Calculated properties

PET-OMAD-S (machine-learned potential) gives Ta2NbCN2 [Amm2, orthorhombic] a volume of 11 A^3/atom. r2SCAN gives GeSi5 [P2/m, monoclinic] a volume of 21 A^3/atom. PET-MAD-S 1.6 (machine-learned potential) predicts that Pb4SnSeTeS3 [Imm2, orthorhombic] has a volume of 29 A^3/atom. r2SCAN gives Ba2Si [Fm-3m, cubic] a volume of 43 A^3/atom. PET-OMat-S (machine-learned potential) gives HfZrV2H8 [R-3m, rhombohedral] a volume of 8 A^3/atom. PET-OMat-S+D3(BJ) (machine-learned potential) predicts that In3Ga3Sb5P [P31m, trigonal] has a volume of 30 A^3/atom. PBEsol predicts that M'-YTaO4 [P2/c, monoclinic] has a volume of 12 A^3/atom. Measurements on it find a volume of 12.21 Å³/atom (diffraction). optB88-vdW gives BiI3-type VBr3 a volume of 27 A^3/atom. PBE gives MgCdAl3InS8 [R3m, rhombohedral] a volume of 20 A^3/atom. PET-OMat-S (machine-learned potential) predicts that RuVO4 [P2_1/c, monoclinic] has a volume of 10 A^3/atom. r2SCAN+D3(BJ) gives NbZrS2Te2 [P2/m, monoclinic] a volume of 25 A^3/atom. PBE gives PtPdSi2 [Pmc2_1, orthorhombic] a volume of 15 A^3/atom.